DFT results

In the lab, BaMoO4 (I41/a) shows a volume of 16.67 Å³/atom (298 K, diffraction). At the r²SCAN+U, at 300 K with vibrations level, scheelite-type barium molybdate (I41/a) shows a r2SCAN+U volume at room temperature including vibrational effects of 16.99 Å3/atom.
In experiments on MgWO4 (P2/c), the volume is 11.00 Å³/atom (diffraction). According to r²SCAN+U, at 300 K with vibrations, wolframite-type MgWO4 (P2/c) has a r2SCAN+U volume at room temperature including vibrational effects of 11.06 Å3/atom.